Crystal  Space group  System  Theory  Remark  Result  measured
Mg2(OH)3Br  No. 11  -  DFT-PBE  -  volume 12.7 Å³ per atom  -
LiMn2Zn2P3  P3m1  -  DFT-HSE06  -  computed band gap 1.11 eV  -
cadmium manganite (CdMn2O4)  No. 141  -  r²SCAN+U  -  density 5.66 g/cm³; energy above competing phases -22 meV/atom  -
DyBi2O4Cl  No. 123  -  r²SCAN+rVV10  -  formation energy -2.31 eV per atom  -
NaSc2TaC2  No. 194  nonmagnetic calculation  DFT-r2SCAN  -  shear modulus 32 GPa; Young's modulus 84 GPa  -
MoN2H2  No. 122  -  DFT-r2SCAN  -  density 3.98 g/cm³; cohesive energy 4.02 eV/atom; states at Fermi level 0.17 per eV per atom  -
CaC2-type barium carbide  -  -  derived from G0W0@HSE06  -  widening of HSE06's gap by G0W0 1.40 eV  -
Sr2As2O2Se3  No. 5  -  DD-r²SCANH with spin-orbit coupling  -  excess of the least direct gap over the band gap by DD-r2SCANH 0.68 eV  -
CsIrSe2  No. 194  -  DFT-PBE  -  computed least direct gap 1.23 eV  -
MnRu2S6  No. 58  -  DFT-r2SCAN  -  volume 15.0 Å³ per atom  -
B-tantalum pentoxide  No. 15  -  GW (G0W0@r²SCAN)  -  computed band gap 5.00 eV  Ta2O5 (phase not stated): band gap 4.0 eV
BaHfCl6  F-43m  -  r²SCAN+rVV10  -  formation energy -2.47 eV per atom  -
CoScF6  P-1  -  r²SCAN+U  -  volume 13.3 Å³ per atom  -
CePtSn  No. 186  -  DFT-r2SCAN  -  volume 23.8 Å³ per atom  CePtSn (Pna21): volume 23.07 Å³/atom (diffraction)
Ba2NdMoO6  I4/m  -  DFT-PBE  -  formation energy -2.70 eV per atom  -
cobalt orthotitanate (Co2TiO4)  No. 227  -  r²SCAN+U+rVV10  -  largest atomic moment 2.60 μB; magnetisation 0.94 T; lead of parallel spins over the best other order 3 meV per magnetic atom  Co2TiO4 (alloy, Fd-3m): ordered moment 2.11 μB (for Co, 1.6 K, neutron powder diffraction)
Ti2VAl  Fm-3m  -  DFT-PBE  -  formation energy -0.17 eV per atom  -
Cs2BiCl6  Fm-3m  -  r²SCAN+U  -  volume 32.8 Å³ per atom  -
CuReO4  Cc  -  DFT-r2SCAN  -  density 5.13 g/cm³; energy above competing phases 26 meV/atom; cohesive energy 5.21 eV/atom  CuReO4 (phase not stated): density 5.7 g/cm³
AcFeO2  No. 166  -  r²SCAN+U  -  density 6.62 g/cm³  -
ReOF2  No. 9  -  DFT-HSE06  -  computed band gap 2.20 eV  -
MnHfO3  Pna21  -  r²SCAN+U  -  volume 11.8 Å³ per atom  -
BiAs  Fm-3m  -  DFT-PBE  -  formation energy 0.02 eV per atom  -
Mn11SiO24  No. 65  -  r²SCAN+U  -  largest atomic moment 2.53 μB; magnetisation 0.00 T; lead of parallel spins over the best other order -32 meV per magnetic atom  -
G-phase Mg6Ni16Si7  -  -  DFT-r2SCAN  -  volume 12.1 Å³ per atom  -
Li4(PO4)F  No. 4  -  DFT-r2SCAN  -  largest longitudinal piezoelectric stress coefficient 0.73 C/m²; largest longitudinal piezoelectric strain coefficient 8.1 pC/N; largest longitudinal piezoelectric voltage coefficient 140.8 mV m/N; largest piezoelectric shear coefficient 10.5 pC/N; hydrostatic piezoelectric coefficient 0.6 pC/N; largest coupling of a longitudinal thickness vibration 7.7 %  -
RbCuSb2Te4  No. 63  -  r²SCAN, from the elastic constants  -  longitudinal sound speed of a polycrystal 2.93 km/s; shear sound speed of a polycrystal 1.54 km/s; Debye temperature from the elastic constants 153 K  -
rubidium disulfide (Rb2S2)  No. 71  -  G0W0 with the Bethe-Salpeter equation (from r²SCAN)  estimated for the indirect exciton, with the direct one at 2.74 eV  computed optical gap by G0W0 and the Bethe-Salpeter equation 2.50 eV  -
MnHfCl6  No. 148  -  r²SCAN+U+rVV10  -  density 3.91 g/cm³; energy above competing phases 28 meV/atom  -
NbSiSe4Br4  No. 2  -  DFT (LDA)  -  computed band gap 0.59 eV  -
CrU2N3  No. 71  -  DFT-PBE  -  net magnetic moment 0.33 μB per atom  -
CsAc2CuSe6  No. 12  -  r²SCAN+rVV10  -  volume 31.2 Å³ per atom  -